Computed values

| formula | symmetry | system | measured | functional | remark | result |
|---|---|---|---|---|---|---|
| HfS2I2 | P-1, No. 2 | - | - | revM06 | - | computed direct gap Eg,dir 4.012 eV |
| SnSeO5 | C2/c, No. 15 | at a pressure of 3 GPa | - | PBEsol+D3(BJ) | - | computed direct gap Eg,dir 2.089 eV |
| Pb5SnS3Te3 | P3m1, No. 156 | - | - | GW (G0W0@r2SCAN) | - | computed direct gap Eg,dir 0.832 eV; median of the optical transition energies 2.686 eV |
| wurtzite beryllia | P63mc, No. 186 | - | band gap = 10.6 eV (wurtzite) | HSE12s | - | computed direct gap Eg,dir 10.05 eV |
| Cd6S5Te | R3, No. 146 | - | - | DFT-HSE06 | - | computed direct gap Eg,dir 1.888 eV |
| Bi2GeO5 | Cmc21, No. 36 | (100)-plane biaxial strain: +2% | Bi2GeO5 (orthorhombic, Cmc21): optical gap = 3.35 eV (powder, nanostructure, from absorption edge near 370 nm, nanosheet microflowers, UV-vis diffuse reflectance) | DD-r2SCANH | - | computed direct gap Eg,dir 4.250 eV |
| ordered AuAl0.5Ga0.5S2 | I222, No. 23 | - | - | PBEsol+D3 | doubtful: it relaxed to a cell whose proportions differ from the given one's by over 8% | computed direct gap Eg,dir 0.651 eV |
| Cd6ZrO8 | Fm-3m | at 2 GPa | - | HSE12s | - | computed direct gap Eg,dir 1.902 eV |
| MgAt2 | P-3m1, No. 164 | - | - | DD-RSH-CAM | - | computed direct gap Eg,dir 3.821 eV |
| LiAcFeH6 | P3m1, No. 156 | -1.5% [0001] uniaxial strain, lateral dimensions fixed | - | DFT-HSE06 | - | computed direct gap Eg,dir 2.811 eV; strain energy Es 0.963 meV/atom; uniaxial stress (+ tensile, − compressive) -1.783 GPa |
| C6H12N3OP | R3m, No. 160 | - | - | HSE06+D3 | - | computed direct gap Eg,dir 5.600 eV; hole conductivity effective mass (directional harmonic mean) 1.941 m₀ |
| La6BiSbO6 | Cm | - | - | DFT-r2SCAN | - | computed direct gap Eg,dir 0.957 eV |
| CSe2 | R-3m | - | - | DD-r2SCANH | - | computed direct gap Eg,dir 4.598 eV |
| ordered In0.2Al0.8P0.8As0.2 | I-4, No. 82 | - | - | DD-r2SCANH | - | computed direct gap Eg,dir 2.953 eV |
| high-pressure clinoenstatite (MgSiO3) | C2/c | -1% biaxial strain in the (100) plane | unstrained MgSiO3 (enstatite, Pbca): band gap = 8.8 eV (300 K, normal-incidence specular reflectance) | DD-RSH-CAM | - | computed direct gap Eg,dir 9.178 eV; median of the optical transition energies 17.48 eV |
| ZnCN2 | P63/mmc | - | - | evGW0@r2SCAN | - | computed direct gap Eg,dir 3.987 eV |
| InGa3Al2N6 | C222, No. 21 | (001)-plane biaxial strain: -1% | - | evGW0@PBEsol | - | computed direct gap Eg,dir 3.027 eV |
| CoSCl | C2/m, No. 12 | constrained to the VSCl lattice | - | DFT (LDA) | - | computed direct gap Eg,dir 0.636 eV |
| fluorite-type silicon dioxide | - | - | SiO2 (P42/mnm): optical gap = 8.75 eV (single crystal, 290 K, optical absorption threshold) | PBE0 | - | computed direct gap Eg,dir 4.400 eV |
| C6H4BBrO2 | C2/c, No. 15 | - | - | DD-r2SCANH | - | computed direct gap Eg,dir 6.516 eV |
| Cs4MgCdPb2 | C2/m | - | - | DFT-r2SCAN | - | computed direct gap Eg,dir 0.451 eV |
| C4H6N4O3S2 | P-1, No. 2 | at a pressure of 2 GPa | - | HSE06+D3 | - | computed direct gap Eg,dir 4.458 eV |
| La2OSeF2 | R-3m, No. 166 | at a pressure of 12 GPa | - | DFT-r2SCAN | - | computed direct gap Eg,dir 3.536 eV |
| Ni3ZnO7 | R-3, No. 148 | (0001)-plane biaxial strain: +2% | - | DD-RSH-CAM | - | computed direct gap Eg,dir 2.862 eV |
| Ga4B3As7 | R3m | -1% biaxial strain in the (0001) plane | - | DFT-PBEsol | - | computed direct gap Eg,dir 0.247 eV |
| Mg2Zn5O7 | Imm2, No. 44 | Imm2 site ordering, fraction of unlike pairs = 43% | - | DFT-HSE06 | - | computed direct gap Eg,dir 2.878 eV; relative energy vs. the Imm2 ordering with 29% heteroatomic pairs -2.325 meV/atom |
| C6N6O3 | P21/c, No. 14 | at a pressure of 6 GPa | - | HSE06+D3(BJ) | - | computed direct gap Eg,dir 4.888 eV |
| SrSc2HfO6 | R-3, No. 148 | - | - | GW (G0W0@r2SCAN) | - | computed direct gap Eg,dir 6.710 eV |
| GaB4AsSb4 | Cm | - | - | DFT-HSE06 | - | computed direct gap Eg,dir 0.748 eV |
| ordered ZnSe0.2Te0.8 | I-4, No. 82 | - | - | DD-PBE0 | - | computed direct gap Eg,dir 1.796 eV; median of the optical transition energies 5.018 eV |
| α-nitrogen (N) | - | applied [001]–[110] shear of +2.25% | N2 (Pa-3): optical gap = 8.5 eV (film, 6 K, VUV absorption) | DD-r2SCANH | - | computed direct gap Eg,dir 14.55 eV |
| Bi3SbS3 | P21/m, No. 11 | - | - | DFT-r2SCAN | - | computed direct gap Eg,dir 0.882 eV |